According to r2SCAN+rVV10, the manganese vanadium telluride Mn2VTe5 (P-1) has a net moment of 1.14 μB per atom. At the constrained RPA (on r2SCAN's bands without spin) level, CoIBr (I212121) (bands: r2scan) shows a repulsion U in the frontier d bands by constrained RPA of 4.3 eV, a Hund's coupling J in the frontier d bands by constrained RPA of 0.46 eV, a ratio U/W of the frontier d bands by constrained RPA of 2.23 and a ratio of the cost of moving an electron between two ions to its orbitals' spread by hopping of 3.40. At the r2SCAN+rVV10 level, Zn2MnWS6 (P1) shows a volume of 18.6 Å³ per atom. According to DFT (r2SCAN), VRhGa2 intermetallic (P4/mmm) has a largest atomic moment of 1.98 μB, a magnetisation of 0.00 T, a size of the spin polarisation at Fermi level of 0.00 % and a lead of parallel spins over the best other order of -73 meV per magnetic atom. At the DFT (r2SCAN) level, the samarium iron boride SmFe4B (P6/mmm) shows an energy of formation of -0.12 eV per atom. At the hybrid DFT (HSE06) level, the barium cobalt oxide BaCo2O4 (Cmc2_1) shows an energy of formation of -1.79 eV per atom. At the r2SCAN+rVV10 level, the iron scandium selenide FeScSe3 (I4_1/amd) shows a largest atomic moment of 3.62 μB, a magnetisation of 0.00 T, a size of the spin polarisation at Fermi level of 0.00 % and a lead of parallel spins over the best other order of -260 meV per magnetic atom. According to r2SCAN+U, SrGdCoMnO6 (P1) has an energy of formation of -2.50 eV per atom. At the DFT (r2SCAN) level, orthorhombic LaO3Rh (species: H2O O2) shows an energy given off on taking up H2O of 0.87 eV per molecule, a mass that the first step takes up as H2O of 12.4 %, an energy given off on taking up O2 of 1.53 eV per molecule and a mass that the first step takes up as O2 of 3.7 %. At the DFT (r2SCAN) level, the molybdenum cobalt silicide Mo6Co5Si7 (C2/m) shows a shear modulus of 160.7 GPa and a Young's modulus of 402 GPa. According to r2SCAN+rVV10, the copper nickel tungsten sulfide Cu2NiWS5 (P1) has an energy of formation of -0.45 eV per atom. At the DFT (r2SCAN) level, CaTa2Ni4 intermetallic (I4/mmm) shows a density of 10.01 g/cm³, an energy above competing phases of 279 meV/atom, a cohesive energy of 5.23 eV/atom and a states at Fermi level of 0.62 per eV per atom. At the r2SCAN+rVV10 level, Ge5Te3 (P-3m1) shows a net moment of 0.00 μB per atom. According to DFT (r2SCAN), Fe3Sc5O12 (P-6m2) has a shear modulus of 78 GPa and a Young's modulus of 205 GPa. According to r2SCAN+rVV10, the yttrium chromium niobium oxide YCrNbO7 (P-1) has a volume of 14.5 Å³ per atom. At the hybrid DFT (HSE06) level, BiO4P (C2/c) shows a calculated band gap of 4.87 eV. In experiments on BiO4P (P21/c), the band gap is 4.49 eV (powder, diffuse reflectance).